{"formula": "CuPt-ordered GaAlAs2", "sg": "R3m", "xc": "HSE", "magnetic moment per atom [μB per atom]": 0.00}
{"formula": "Bi2OF4", "sg": "C2/c", "case": "gap: G0W0, wavelength: 193, period: 100, width: 30, height: 150", "xc": "r2SCAN+rVV10 with the gap of G0W0 from r2SCAN, with independent particles", "index of refraction of the film at 193 nm": 2.49, "extinction coefficient κ of the film at a wavelength of 193 nm": 0.00}
{"formula": "NbMoSe4", "sg": "Cm", "xc": "optB86b-vdW", "ΔHf [eV atom⁻¹]": -0.77}
{"formula": "Mg2CdZn2S5", "sg": "I-4m2", "xc": "r²SCAN", "lattice thermal conductivity along the a axis at 300 K from the Boltzmann transport equation with r2SCAN [W m-1 K-1]": 10.82, "κph(300 K) parallel to b from the Peierls–Boltzmann equation at the r²SCAN level [W m-1 K-1]": 10.82, "κL along c at 300 K (r2SCAN-BTE) [W m-1 K-1]": 6.32, "phonon mean free path at 50% cumulative lattice thermal conductivity at 300 K (BTE, r2SCAN) [nm]": 94.3, "mean κ_lat at 300 K with no phonon–isotope scattering (r2SCAN phonon BTE) [W m-1 K-1]": 9.64, "four-phonon contribution to the total scattering rate of heat-carrying phonons at 300 K (BTE, r2SCAN) [%]": 12.0}
{"formula": "La3Bi2Se", "sg": "P-3m1", "xc": "r2SCAN+rVV10", "crystallographic density Dx [g cm⁻³]": 7.55, "energy relative to competing phases [meV/atom]": 16, "cohesive energy of the solid [eV atom⁻¹]": 5.03, "electronic density of states at the Fermi level N(EF) [per eV per atom]": 0.36}
{"formula": "beta′-arsenic tritelluride", "xc": "r2SCAN+rVV10 with the gap of HSE06, with independent particles", "extinction coefficient κ of the film at a wavelength of 193 nm": 1.43, "index of refraction of the film at 193 nm": 0.87}
{"formula": "CuCd2BSe4", "sg": "I-4", "case": "temperature: 300, mass of: Cd, mass: 200.6", "xc": "Boltzmann equation in r2SCAN, with Cd's mass set to 200.6", "average lattice thermal conductivity at 300 K (BTE, r2SCAN) with the atomic mass of one element changed [W m-1 K-1]": 2.47, "maximum directional κL at 300 K from the r2SCAN phonon Boltzmann transport equation with one element's mass modified [W m-1 K-1]": 2.66, "lowest directional κL at 300 K (r2SCAN, phonon BTE, mass of one element altered) [W m-1 K-1]": 2.09, "lattice thermal conductivity anisotropy κ_max/κ_min at 300 K with one element's mass changed (BTE, r2SCAN)": 1.27, "isotopically pure average lattice thermal conductivity at 300 K (r2SCAN, BTE, one element's mass changed) [W m-1 K-1]": 2.53, "mean relative phonon linewidth at 300 K (BTE, r2SCAN, one element's mass changed) [%]": 2.15}
{"formula": "Ni2FeSbO6", "sg": "R3", "xc": "r²SCAN", "ΔHf [eV atom⁻¹]": -1.44}
{"formula": "BiSc4Te3", "sg": "P-6m2", "xc": "r2SCAN+rVV10", "crystallographic density Dx [g cm⁻³]": 6.18, "energy relative to competing phases [meV/atom]": 4, "cohesive energy of the solid [eV atom⁻¹]": 4.61, "electronic density of states at the Fermi level N(EF) [per eV per atom]": 0.53}
{"formula": "Ga8Sb7As", "sg": "F-43m", "xc": "r2SCAN+rVV10", "magnetic moment per atom [μB per atom]": 0.00}
{"formula": "Cs4V2O7", "sg": "C2/m", "xc": "r2SCAN+rVV10, at 300 K with vibrations", "equilibrium volume at 300 K (r2SCAN + phonons) [Å³ per atom]": 21.73}
{"formula": "TlLaSe2", "sg": "R-3m", "xc": "r2SCAN's bands fitted to HSE06's (with spin-orbit coupling)", "Eg used (HSE06+SOC) [eV]": 2.05}
{"formula": "zircon-type holmium orthophosphate", "xc": "r2SCAN+rVV10", "crystallographic density Dx [g cm⁻³]": 6.17, "energy relative to competing phases [meV/atom]": -216}
{"formula": "Sm7Rh3", "sg": "P63mc", "xc": "r²SCAN", "V/N [Å³ per atom]": 27.1}
{"formula": "K2Zn3S4", "sg": "Ibam", "xc": "r²SCAN", "ΔHf [eV atom⁻¹]": -1.15}
{"formula": "Y6IrSe5", "sg": "C2/m", "xc": "r²SCAN", "V/N [Å³ per atom]": 24.7}
{"formula": "Y4Sb3Te", "sg": "Pmmm", "xc": "r2SCAN+rVV10, from the optical spectrum", "ωp,intra [eV]": 3.55}
{"formula": "(211) HgCd4Te5 surface", "sg": "I-4", "xc": "r2SCAN+rVV10", "surface energy σ [J/m²]": 0.44}
{"formula": "Al2Ge2O7", "sg": "C2/c", "xc": "r2SCANh", "total (electronic + ionic) dielectric constant": 7.2}
{"formula": "In2SnSe", "sg": "I-42d", "xc": "HSE06+D3", "calculated smallest direct gap [eV]": 0.30, "crystallographic density Dx [g cm⁻³]": 5.62, "energy relative to competing phases [meV/atom]": 91}
{"formula": "Cu2HgGeTeSe3", "sg": "Cm", "xc": "HSE", "ΔHf [eV atom⁻¹]": -0.32}
{"formula": "stannite CCdTS", "xc": "HSE", "calculated VBM–CBM gap [eV]": 1.09, "experiment": "band gap = 1.4 eV (tetragonal)"}
{"formula": "Cu3Cr3Te8", "sg": "R-3m", "xc": "r²SCAN", "mean imaginary relative permittivity ε″ due to interband transitions in the 800–2500 nm range": 19.2, "average 700–1350 nm optical absorption per particle volume for a small spherical nanoparticle in water [μm² per μm³]": 10.04, "average 400–700 nm optical absorption per particle volume for a small spherical nanoparticle in water [μm² per μm³]": 17.2}
{"formula": "Cu2InGaS4", "sg": "I-4", "xc": "at 0 K, r2SCAN", "largest clamped electro-optic coefficient [pm/V]": 2.46, "clamped Pockels figure of merit n³r maximised over direction [pm/V]": 54.4, "maximum clamped n³r/ε (ε along the applied field) [pm/V]": 5.19}
{"formula": "tetragonal strontium nickel molybdate", "xc": "r2SCAN+U", "ΔHf [eV atom⁻¹]": -2.50, "experiment": "formation enthalpy = -2418 kJ/mol (powder, 298.15 K, drop solution calorimetry)"}
{"formula": "Rb3InBi2", "sg": "Ibam", "xc": "r²SCAN", "magnetic moment per atom [μB per atom]": 0.00}
{"formula": "delafossite copper gallium oxide", "sg": "R-3m", "xc": "HSE", "calculated smallest direct gap [eV]": 3.80, "crystallographic density Dx [g cm⁻³]": 6.25, "energy relative to competing phases [meV/atom]": -20, "experiment": "density = 6.034 g/cm³ (X-ray); CuGaO2 (Pna21): band gap = 1.47 eV (powder, diffuse reflectance absorption edge)"}
{"formula": "Ba3MgTl", "sg": "Cmcm", "xc": "r2SCAN+rVV10", "current spin polarisation (positive for majority spin) [%]": 0.00, "square root of the Fermi-surface average of v_F² [10⁵ m/s]": 4.00, "smallest principal value of the plasma frequency tensor [eV]": 1.19, "ρλ product [10⁻¹⁶ Ω m²]": 35.5, "ρλ figure of merit along the optimum axis [10⁻¹⁶ Ω m²]": 24.5, "worst-axis ρλ product [10⁻¹⁶ Ω m²]": 142.8}
{"formula": "face-centered cubic cobalt", "xc": "Meep, on r2SCAN", "WGP ER (λ = 193 nm) [dB]": 14.1, "transmission of the wire grid at 193 nm [%]": 25}
{"formula": "Ga4TiO8", "sg": "C2/m", "case": "temperature: 300, grain: 20", "xc": "Boltzmann equation in PBEsol", "mean κL at 300 K (BTE, PBEsol) [W m-1 K-1]": 8.83, "phonon thermal conductivity κph in the direction where it is lowest, from the Boltzmann equation with the PBEsol functional at 300 K [W m-1 K-1]": 4.15, "lattice thermal conductivity anisotropy κ_max/κ_min at 300 K (PBEsol, BTE)": 3.79, "mean frequency-normalised phonon broadening at 300 K from Boltzmann transport with the PBEsol functional [%]": 2.64, "κC/(κP + κC) at T = 300 K (PBEsol phonon BTE) [%]": 5.81, "average lattice thermal conductivity for a grain size of 20 nm at 300 K (BTE, PBEsol) [W m-1 K-1]": 4.26}
{"formula": "(110) SrTi2Nb2O6 surface", "sg": "P4/mmm", "xc": "r²SCAN", "surface energy σ [J/m²]": 1.41}
{"formula": "Sc2GeTe4", "sg": "C2/m", "case": "temperature: 300, carriers: electrons, doping: 19", "xc": "AMSET, without screening, in r2SCAN with spin-orbit coupling", "electron mobility at 300 K (AMSET) [cm²/Vs]": 75, "Seebeck coefficient calculated with AMSET at 300 K and an electron concentration of 10¹⁹ cm⁻³ [uV/K]": -278, "AMSET-calculated power factor (PF) at 300 K, maximised over electron concentration [μW/(cm K²)]": 16.0}